formula  symmetry  case  functional  remark  calculated band gap [eV]  experimental value
S (sulphur)  Pnnm  -  HSE06+D3(BJ)  -  3.17  S (Fddd): band gap = 2.5 eV
Al$_{5}$As$_{3}$Se$_{3}$  Pmm2  at a pressure of 1.5 GPa  SCAN+rVV10  -  1.54  -
IrSbTe  P2$_{1}$3  -1% (111) biaxial strain  HSE06  -  1.17  -
BiPTe$_{2}$S$_{4}$  P1  at a pressure of 2 GPa  ωB97X  doubtful: the cells may differ in a second way, such as a distortion that only some of them made, so their differences needn't come from the stated change  5.66  -
IAtCl$_{2}$  P$\bar{1}$  -  r2SCAN+D3(BJ)  -  0.69  -
ordered MgS$_{0.2}$Se$_{0.8}$  Immm  -  PBEsol  -  1.78  -
B$_{4}$SbAsP$_{2}$  Pm  -  GFN1-xTB (tight binding)  -  1.58  -
C$_{2}$H$_{6}$Hg  P2$_{1}$/c  at a pressure of 0.5 GPa  DD-r2SCANH  -  6.80  -
CaZrSiGeO$_{7}$  P1  -  DD-PBE0  -  7.56  -
Ag2ZnSiO4  Pc  -1.6% biaxial strain in the (001) plane  HSE06  -  2.22  -
LuGeTeO$_{6}$  P312  same cell size and shape as LaGeTeO$_{6}$  r2SCAN  -  0.00  -
NaAuO2  C2/m  -  HSE06  -  2.97  -
V$_{2}$MoSe$_{6}$  P$\bar{6}$m2  uniaxially strained by +2% along [11$\bar{2}$0], zero transverse strain  rev-vdW-DF2  -  0.00  -
ordered Mg$_{0.25}$Zn$_{0.75}$S$_{0.25}$Te$_{0.75}$  R3m  -  HSE06  -  1.59  -
Ga$_{6}$Se$_{5}$S  P3m1  -  HSE06+D3(BJ)  -  1.89  -
Co3Pd  P-6m2  spins ferromagnetic  MS0  -  0.00  -
Cu4Zn2SiGeS8  C2  -  HSE06  -  2.33  -
La$_{2}$AsSe  Pmmn  -  HISS  -  0.00  -
CrCd3  Pm-3m  -  PBEsol+DMFT  not the ground state  0.00  -
FeRh$_{2}$Al$_{3}$  P4/mmm  -  HSE12s  -  0.00  -
AlB2-type niobium diboride  P6/mmm  +4.5% shear deformation between [1$\bar{1}$00] and [11$\bar{2}$0]  HSE06  -  0.00  unstrained NbB2 (AlB2 type, P6/mmm): band gap = 0 eV (a metal, no gap)
Ir4NiCu5  P3m1  -  HISS  -  0.00  -
AlGaS2Se  Cmc21  -  HSE06+D3  -  3.27  -
rosiaite-type lead metaantimonate  -  -  HSE06  -  3.37  optical gap = 3.54 eV (taking the edge as indirect, at an unstated temperature, by diffuse reflectance, on a powder)